## rhombohedral TaAg₂SbO₆ (space group R-3), +1.8% shear strain between [1-100] and [0001]
DFT-PBEsol results
remark: doubtful
hole mass (harmonic mean over directions): 2.095 m_e

## tetragonal zirconium silicon telluride (ZrSiTe) (space group P4/nmm), +0.5% biaxial strain in the (100) plane
PBE+D3(BJ) results
energy relative to the unstrained cell: 0.536 meV/atom
mean in-plane stress, positive in tension: 0.854 GPa

## rhombohedral HgPbS₂ (space group R-3m)
DFT-r2SCAN results
density: 8.261 g/cm³
mean distance to the nearest neighbour: 2.838 Å
lattice constant a: 4.090 Å
lattice constant c: 19.64 Å
mean distance from the S site to its 6 nearest neighbours: 2.875 Å

## Sb₂SeTe₂, 2D form, +3% biaxial strain in its plane
DFT (LDA) results
remark: doubtful
electron affinity: 5.29 eV

## trigonal BaGeCO (space group P3m1)
PBE+D3(BJ) results
mean electron mass: 0.14 electron masses

## tetragonal YNaAsBr (space group P4/mmm), -1% biaxial strain in the (001) plane
optB88-vdW results
energy relative to the unstrained cell: 2.446 meV/atom
mean in-plane stress, positive in tension: -1.575 GPa

## hexagonal Ni2In (space group P63/mmc)
DFT-PBEsol results
volume: 13.5 Å³ per atom
lab value: volume = 13.56 Å³/atom (diffraction)

## cubic NiNbSi (space group F-43m)
PET-OMat-S (machine-learned potential) results
remark: without LO-TO splitting
top optical phonon: 296 cm⁻¹

## tetragonal NiPtCoFe₃ (space group P4mm), +0.5% biaxial strain in the (001) plane
DFT-PBEsol results
net moment: 1.80 μB per atom

## antifluorite sodium monoxide, +1.2% uniaxial strain along [111]
B3LYP results
theoretical band gap: 3.68 eV

## TaTiN2 (space group P-6)
optB88-vdW results
density of states within about 0.4 eV of the Fermi level: 0.367 states/eV per atom

## monoclinic Mo₂AlCuS₈ (space group P2)
DFT-r2SCAN results
volume: 17.6 Å³ per atom

## tetragonal scandium orthoniobate (ScNbO₄) (space group P-4m2)
DFT (LDA) results
theoretical smallest direct gap: 2.131 eV
lab value: ScNbO4 (monoclinic wolframite-type, P2/c): band gap = 4.8 eV (powder, UV-vis diffuse reflectance)

## tetragonal TiZrBa₂O₆ (space group P4/mmm), -1.5% biaxial strain in the (110) plane, other dimensions held
DFT-PBE results
mean electron mass: 0.62 electron masses

## trigonal Ti₂S₂TeSe (space group P3m1), on the lattice of Sn2S2TeSe
PBE+D3(BJ) results
mean distance to the nearest neighbour: 2.563 Å
mean distance from the Ti site to its 6 nearest neighbours: 2.611 Å

## FeZn13 (space group C2/m)
DFT-PBEsol results
lattice constant a: 10.57 Å
lattice constant b: 7.411 Å
lattice constant c: 5.011 Å
density: 7.808 g/cm³
mean distance to the nearest neighbour: 2.527 Å
β of the conventional cell: 101.1 °
lab value: a = 13.408, b = 7.605, c = 5.074 Å (X-ray diffraction, on the paper's own axes), density = 7.18 g/cm³ (monoclinic)

## orthorhombic CuMgO₂ (space group Pmn2₁)
PBE+U results
largest spin moment on one atom: 0.815 μB

## Pb2ZrTiO6 (space group I4mm), +1.5% biaxial strain in the (001) plane, other dimensions held
PBEsol0 results
theoretical smallest direct gap: 4.293 eV

## hexagonal molybdenum monophosphide
DFT-PBE results
density of states within about 0.2 eV of the Fermi level: 0.406 states/eV per atom
mean Fermi velocity: 6.005 10⁵ m/s

## cobalt dibromide (CoBr₂), 2D form
DFT-PBEsol results
density of states within about 0.2 eV of the Fermi level: 1.617 states/eV per atom
spin polarisation near the Fermi level: -89.79 %
largest spin moment on one atom: 2.361 μB

## RuNbO4 (space group Cmmm), +2.4% biaxial strain in the (001) plane, other dimensions held
MACE-MPA-0 (machine-learned potential) results
energy relative to the unstrained cell: 15.46 meV/atom
mean in-plane stress, positive in tension: 8.468 GPa

## trigonal Sn₂SeCTe₅ (space group P3m1)
rVV10 results
density: 6.059 g/cm³
mean distance to the nearest neighbour: 2.891 Å
lattice constant a: 4.182 Å
lattice constant c: 17.49 Å

## NiO, sheet
DFT-PBE results
mean distance to the nearest neighbour: 1.915 Å
height between the outermost atoms: 0.001 Å
lattice constant a: 2.709 Å
mean distance from the Ni site to its 4 nearest neighbours: 1.915 Å

## orthorhombic TiZrN₂I₂ (space group Pmm2)
PET-OMAD-S+D3(BJ) (machine-learned potential) results
energy of formation: -1.55 eV per atom